Simulation summary

* YSc2N3 (P-3m1), (10-12) surface: r2SCAN meta-GGA surface energy 1.19 J/m2
* Ba4DyO(BO3)3 (Cm), (010) surface, atoms: as cut: r2SCAN+rVV10 (remark: from the mean of two faces 1.7 eV apart; 4f levels left out) semilocal ionisation energy 6.12 eV, semilocal electron affinity 1.87 eV
* orthorhombic VRbO3 (Pbcm, #57): r2SCAN meta-GGA net moment 0.00 μB/atom
* Ba3CdGa (Cmcm): r2SCAN+rVV10 net moment 0.00 μB/atom
* hexagonal Zr3Hf(40-41) slab (P6/mmm, #191): r2SCAN meta-GGA work function 3.17 eV
* BaCu6As2 (P4/mmm), (001) surface: DFT (PBEsol) work function 1.54 eV
* In3AsSe3 (Cm), (010) surface: r2SCAN+rVV10 ionization energy 5.48 eV
* triclinic Pt40Fe15Sc (P1, #1): r2SCAN meta-GGA density 17.45 g/cm³, energy above competing phases 82 meV/atom, cohesive energy 5.66 eV/atom, states at Fermi level 0.67 per eV per atom
* D1a Ni4Mo, dilute limit of Cu doping: r2SCAN meta-GGA heat of solution of Cu 0.22 eV, heat of solution of Cu at saturation 0.22 eV, change of volume by one atom of Cu 1.1 Å³, excess of the heat at saturation over that from the element 0.00 eV
* rhombohedral ErKTe2(10-17) slab (R-3m, #166): r2SCAN+rVV10 surface energy 0.47 J/m2
* hexagonal Ga2S3 (P61, #169): HSE06 hybrid DFT calculated band gap 2.93 eV; vs measured: Ga2S3 (monoclinic, Cc): band gap 3.05 eV (single crystal, 300 K, thermoreflectance)
* cubic Zr63Sr (Im-3m, #229): r2SCAN meta-GGA (remark: the magnetic order is undecided) net moment 0.03 μB/atom
* Sc4TaN5 (C2/m): r2SCAN meta-GGA density 6.46 g/cm³, energy above competing phases 23 meV/atom, cohesive energy 6.84 eV/atom, states at Fermi level 0.20 per eV per atom
* triclinic C6H10O2N2·H2O (P-1, #2): r2SCAN+rVV10 calculated band gap 5.00 eV
* tetragonal PbGd4Sb2 (I-42d, #122): r2SCAN+rVV10 energy of formation -1.07 eV/atom
* ZnC2O4 (P21/c): r2SCAN meta-GGA calculated band gap 3.73 eV